First-principles data

formula; symmetry; case; theory; remark; result; experiment
orthorhombic MoNa3O4; Pmn21, #31; -; r²SCAN+U; -; bulk modulus 42 GPa; -
Y4In2O9; P21/c; -; r2SCAN; -; energy of formation -3.07 eV per atom; -
tetragonal Ga2Co5Fe; I4/mmm, #139; -; PBEsol+DMFT at 600 K with a fixed double counting; -; "magnetic ions' share of the states at the poorer edge of the gap by DMFT, taken as 0 if there is no gap or a wide band sets it 0.00 %; mean lasting moment of the Fe atoms by DMFT 2.52 μB"; -
HfMoMn; Imma; -; r2SCAN; -; "shear modulus 73 GPa; Young's modulus 191 GPa"; -
monoclinic PtBaI6; C2/c, #15; -; r2SCAN; -; net moment 0.00 μB per atom; -
monoclinic GaBiSe3; P21/m, #11; -; derived from G0W0 from HSE06; -; widening of HSE06's gap by G0W0 0.30 eV; -
tetragonal Mn2TbGe2; I4/mmm, #139; -; r2SCAN; 4f moments left out; net moment 0.00 μB per atom; -
cubic FeTcTi2; Fm-3m, #225; -; r2SCAN; -; "largest atomic moment 1.39 μB; magnetisation 0.10 T; size of the spin polarisation at Fermi level 40 %; lead of parallel spins over the best other order 54 meV per magnetic atom"; -
tetragonal MnMgTe2; P-4m2, #115; -; derived from the RPA on the spins' coupling (on r²SCAN+U's orbitals); -; lead of the best antiparallel order over parallel spins by the RPA 27 meV per magnetic atom; -
Ag2HgSiTe3Se; Cm; -; r²SCAN+rVV10; -; energy of formation -0.14 eV per atom; -
orthorhombic RhYGe2; Immm, #71; -; the RPA on formation and cohesion (on r²SCAN's orbitals); -; "cohesive energy by the RPA 5.29 eV per atom; formation energy by the RPA -0.87 eV per atom"; -
monoclinic YSb3S6; P21/m, #11; -; r²SCAN+rVV10; -; energy of formation -0.84 eV per atom; -
Li4ScF7; P-1; (01-1) surface; r2SCAN; -; surface energy 0.13 J/m²; -
monoclinic Zr2Se3; C2/m, #12; -; the RPA on a reaction (on r²SCAN's orbitals, with some energies from r²SCAN+rVV10); from its rivals; mean voltage with Li down to 0.05 V by the RPA 0.90 V; -
orthorhombic AuNa2RbO2; Pnnm, #58; -; the RPA on the volume (on PBEsol's orbitals); -; volume by the RPA 18.95 Å³ per atom; volume = 18.90 Å³/atom (diffraction)
cubic BiAuCa(331) surface; F-43m, #216; -; r2SCAN; -; surface energy 0.77 J/m²; -